Simulation summary

crystal; space group; system; functional; remark; calculated bandgap energy [eV]; observed
HfCuGa; P6₃/mmc; -; LDA; -; 0.00; -
IrRhGe₂; Pmc2₁; (1,1) superlattice; PBEsol+DMFT; -; 0.00; -
Hf₂Ni₈AgHg; Pmn2₁; (2,2) superlattice; LDA; -; 0.00; -
PtAg₃; Pm3̄m; -; HSE06; -; 0.00; -
In₂SeS; P4/mmm; (3,3) superlattice; r²SCAN; -; 0.00; -
SnHgSe₂; -; two-dimensional (2D) nanosheet, parallel-stacked bilayer, Se on top of Sn; r²SCAN+D3(BJ); -; 0.00; -
PtAu₃; R3̄m; -; AM05; -; 0.00; -
Sc₄ZrTiO₂; P3̄m1; (2,2) superlattice; r²SCAN; -; 0.00; -
La₂Ni₂SnSiN₂; P4mm; (1,1) superlattice; PBEsol+DMFT; -; 0.00; -
Ga2SnBi2; I4/mmm; -; r²SCAN; -; 0.00; -
AgAuIn₄; P3̄m1; (2,2) superlattice; HSE12s; -; 0.00; -
TaSi2; Fddd; -; r²SCAN+D3(BJ)+SOC; -; 0.00; TaSi2 (P6422): band gap = 0 eV (a metal, no gap)
cubic TiS₂; Fd3̄m; -; HSE06; -; 0.25; TiS2 (C6, P-3m1): optical gap = 0.7 eV (298 K, Ti1+xS2, x near 0)
FeCl2; -; sheet; r²SCAN; -; 0.00; -
Ni₃Cd; P6₃/mmc; -; HSE03; -; 0.00; -
L12 TiRh₃; -; -; PBEsol+DMFT; -; 0.00; band gap = 0 eV (a metal, no gap)
K₂AlInSb₂; Cm; (3,3) superlattice; r²SCAN; -; 0.42; -
CuAgC₄N₆; C2/m; (1,1) superlattice; PBEsol+D3(BJ); -; 2.93; -
Mg₄Ta₂Pd₃Pt₃; P4/mmm; (1,1) superlattice; HSE06; -; 0.00; -
Ti2Fe3As2; R3m; -; DSH; -; 1.64; -
Cr₃Fe₃N₂; P312; (2,2) superlattice; r²SCAN; -; 0.00; -
Ta₂Zn₃Pt₃; Pmc2₁; (2,2) superlattice; HSE06; -; 0.00; -
ZrGeO₄; I4₁/amd; -; QSGW; -; 7.92; -
ZrTiSi₂O₈; I4̄m2; (1,1) superlattice; LDA; -; 2.57; -
Au₂NiGa; I4/mmm; -; HSE06; -; 0.00; -
LaFePdSb₂; P4/nmm; -; PBEsol+DMFT; -; 0.00; -
Cu₂GeSe₃; Cc; -; TM; doubtful: so small a gap may close between the k-points; 0.05; band gap = 0.81 eV (300 K, optical absorption edge)
Hf₃Nb₃Sn₂; R3̄; (2,2) superlattice; HSE06; -; 0.00; -
CoPb2; I4/mcm; -; PBEsol; -; 0.00; -
SiGeS4; I-4; 1 + 1 superlattice; PBEsol; -; 2.28; -
GdErB3C2; Pmmm; 2 + 2 superlattice; HSE06; -; 0.00; -
WCr₂; Fd3̄m; -; PBEsol+DMFT; -; 0.00; -